First-principles data

At the hybrid DFT (HSE06) level, B2Ga3P3Sb2 (space group R3m, #160) ((0001) plane strained biaxially by +1%) shows a DOS near EF (about ±0.2 eV) of 0.059 states/eV per atom, a strain-induced change in total energy of 2.311 meV atom⁻¹ and a half-trace of the in-plane stress tensor (compression negative) of 1.837 GPa.
At the hybrid DFT (HSE06) level, B2CuPt (space group I-4m2, #119) (P = 4.5 GPa) shows a DOS near EF (about ±0.2 eV) of 0.211 states/eV per atom and a mean carrier speed at the Fermi energy of 9.452 10⁵ m/s.
According to HISS, CaZr2Pt2 (space group I4/mmm) has a DOS near EF (about ±0.2 eV) of 0.321 states/eV per atom.
At the mBEEF level, TiTaNbIr (space group F-43m) shows a DOS near EF (about ±0.2 eV) of 0.744 states/eV per atom and a mean carrier speed at the Fermi energy of 3.728 10⁵ m/s.
At the r2SCAN+D3(BJ) level, Si4Ti3Zr (space group Cm, #8) (under uniaxial strain of -2% in the [100] direction) shows a DOS near EF (about ±0.2 eV) of 0.369 states/eV per atom, a strain-induced change in total energy of 3.517 meV atom⁻¹ and a uniaxial stress (tension positive) of -3.579 GPa.
According to DFT (r2SCAN), Ge2Pd3PtSi2 (space group Amm2, #38) has a DOS near EF (about ±0.2 eV) of 0.201 states/eV per atom.
At the r2SCAN+rVV10 level, S5Ta2TeW (space group P3m1, #156) shows a DOS near EF (about ±0.2 eV) of 0.691 states/eV per atom.
At the HSEsol level, GaV2 (space group I4/mmm, #139) shows a DOS near EF (about ±0.2 eV) of 0.471 states/eV per atom and a mean carrier speed at the Fermi energy of 4.725 10⁵ m/s.
According to DFT-PBEsol, AlMgNi2 (space group P4/mmm, #123) has a DOS near EF (about ±0.2 eV) of 0.512 states/eV per atom, a mean carrier speed at the Fermi energy of 4.858 10⁵ m/s, a VRH shear modulus G of 53.33 GPa, a polycrystalline Young's modulus (Hill) of 139.7 GPa, a C11 of 165.5 GPa and a C12 of 98.36 GPa.
According to DFT (r2SCAN), TaAu (space group Pmmn) has a DOS near EF (about ±0.2 eV) of 0.442 states/eV per atom, a mean carrier speed at the Fermi energy of 4.717 10⁵ m/s, a VRH shear modulus G of 78.04 GPa, a polycrystalline Young's modulus (Hill) of 208.2 GPa, a ν (Hill average) of 0.334 and a polycrystalline longitudinal elastic wave velocity vl of 4.187 km s⁻¹.
According to DFT (r2SCAN), PdSi2V2 (space group Immm, #71) (in the unit cell of Ti2PdSi2) has a DOS near EF (about ±0.2 eV) of 0.600 states/eV per atom.
According to hybrid DFT (HSE06), CaCo2Si2 (space group I4/mmm, #139) ((001) plane strained biaxially by -1.2%) has a DOS near EF (about ±0.2 eV) of 0.218 states/eV per atom, a strain-induced change in total energy of 3.877 meV atom⁻¹ and a half-trace of the in-plane stress tensor (compression negative) of -3.602 GPa.
According to optB88-vdW, Ag2Te2Se (space group C2/m) has a DOS near EF (about ±0.2 eV) of 0.609 states/eV per atom, a VRH shear modulus G of 6.81 GPa, a polycrystalline Young's modulus (Hill) of 19.56 GPa, a ν (Hill average) of 0.436, a polycrystalline longitudinal elastic wave velocity vl of 3.008 km s⁻¹ and a polycrystalline transverse sound velocity of 1.016 km s⁻¹.
At the DFT (r2SCAN) level, Au2Zn3 (space group R-3m, #166) shows a DOS near EF (about ±0.2 eV) of 0.203 states/eV per atom.
At the r2SCAN+rVV10 level, TiPt2Se4Te2 (space group P-3m1) (-1% uniaxial strain along [11-20]) shows a DOS near EF (about ±0.2 eV) of 0.292 states/eV per atom, a spin polarization near the Fermi level of 63.66 % and a largest on-site spin moment of 0.293 μB.
At the LDA (VWN) level, Pt7Ru (space group Fm-3m, #225) shows a DOS near EF (about ±0.2 eV) of 1.647 states/eV per atom.
At the DFT (LDA) level, Co2P2Ta (space group P-3m1, #164) shows a DOS near EF (about ±0.2 eV) of 0.539 states/eV per atom.
According to r2SCAN+rVV10, BCoLuN (space group P4/nmm, #129) (in the unit cell of YCoBN) has a DOS near EF (about ±0.2 eV) of 0.226 states/eV per atom.
At the WC level, Ag2CuW (space group P4/mmm, #123) (remark: doubtful) shows a DOS near EF (about ±0.2 eV) of 0.583 states/eV per atom and a mean carrier speed at the Fermi energy of 4.446 10⁵ m/s.
At the DFT-PBEsol level, HfScCu (space group P4/nmm) (on the lattice of HfTiCu) (remark: doubtful: two programs disagree under PBEsol) shows a DOS near EF (about ±0.2 eV) of 0.919 states/eV per atom, a largest on-site spin moment of 0.346 μB, a Drude plasma energy ħω_p averaged over directions of 3.595 eV, an intraband plasma energy for polarisation parallel to the basal plane of 3.947 eV, a Drude ħω_p (c-axis component) of 2.761 eV and a ρ0λ averaged over transport directions of 13.24 10⁻¹⁶ Ω m².
According to rev-vdW-DF2, PtSi3Sr (space group I4mm, #107) has a DOS near EF (about ±0.2 eV) of 0.309 states/eV per atom.
At the HSE03 level, MoB3 (molybdenum triboride) (space group R-3m, #166) shows a DOS near EF (about ±0.2 eV) of 0.102 states/eV per atom.
At the DFT-PBEsol level, Ti4PtLi (space group P4/mmm) (-0.8% biaxial strain in the (110) plane) shows a DOS near EF (about ±0.2 eV) of 0.552 states/eV per atom, a strain-induced change in total energy of 0.863 meV atom⁻¹ and a half-trace of the in-plane stress tensor (compression negative) of -1.151 GPa.
According to rVV10, SSeTe2Ti2 (space group P3m1, #156) has a DOS near EF (about ±0.2 eV) of 0.743 states/eV per atom.
At the DFT (r2SCAN) level, ω-niobium metal (space group P6/mmm, #191) (under uniaxial strain of +3% in the [1-100] direction) shows a DOS near EF (about ±0.2 eV) of 0.962 states/eV per atom, a mean carrier speed at the Fermi energy of 4.650 10⁵ m/s, a strain-induced change in total energy of 9.317 meV atom⁻¹ and a uniaxial stress (tension positive) of 5.178 GPa.
According to DFT-PBEsol, Nb6NiPt (space group Pm-3, #200) has a DOS near EF (about ±0.2 eV) of 1.146 states/eV per atom, a VRH shear modulus G of 87.44 GPa, a polycrystalline Young's modulus (Hill) of 230.4 GPa, a C11 of 394.1 GPa, a C12 of 118.2 GPa and a C44 of 63.90 GPa.
At the PBEsol+SOC level, Mg2Ti3 (space group R-3m, #166) shows a DOS near EF (about ±0.2 eV) of 1.308 states/eV per atom, a largest on-site spin moment of 0.717 μB and a magnitude of the largest atomic orbital magnetic moment of 0.014 μB.
According to DFT (LDA), Mn2N (space group P63/mmc) (+2.4% biaxial strain in the (0001) plane) has a DOS near EF (about ±0.2 eV) of 0.790 states/eV per atom.
According to hybrid DFT (HSE06), GaAs (gallium(III) arsenide) (space group P63/mmc, #194) has a DOS near EF (about ±0.2 eV) of 0.333 states/eV per atom and a mean carrier speed at the Fermi energy of 9.061 10⁵ m/s.
At the DFT-PBEsol level, GaSiSr2 (space group Amm2, #38) shows a DOS near EF (about ±0.2 eV) of 0.448 states/eV per atom, a mean carrier speed at the Fermi energy of 3.075 10⁵ m/s, a Drude plasma energy ħω_p averaged over directions of 2.086 eV and a ρ0λ averaged over transport directions of 39.58 10⁻¹⁶ Ω m².
According to DFT-PBEsol, InO4W (space group Cmmm, #65) has a DOS near EF (about ±0.2 eV) of 0.217 states/eV per atom, a VRH shear modulus G of 80.12 GPa, a polycrystalline Young's modulus (Hill) of 212.0 GPa, a ν (Hill average) of 0.323, a polycrystalline longitudinal elastic wave velocity vl of 6.064 km s⁻¹ and a polycrystalline transverse sound velocity of 3.099 km s⁻¹.
At the PBEsol+SOC level, As2Mn2Sr (space group P-3m1, #164) (in the unit cell of SrMn2P2) shows a DOS near EF (about ±0.2 eV) of 0.664 states/eV per atom, a largest on-site spin moment of 1.933 μB and a magnitude of the largest atomic orbital magnetic moment of 0.013 μB. Experimentally, unstrained As2Mn2Sr (trigonal CaAl2Si2-type, P-3m1) has an ordered moment of 3.6 μB (for Mn, neutron diffraction).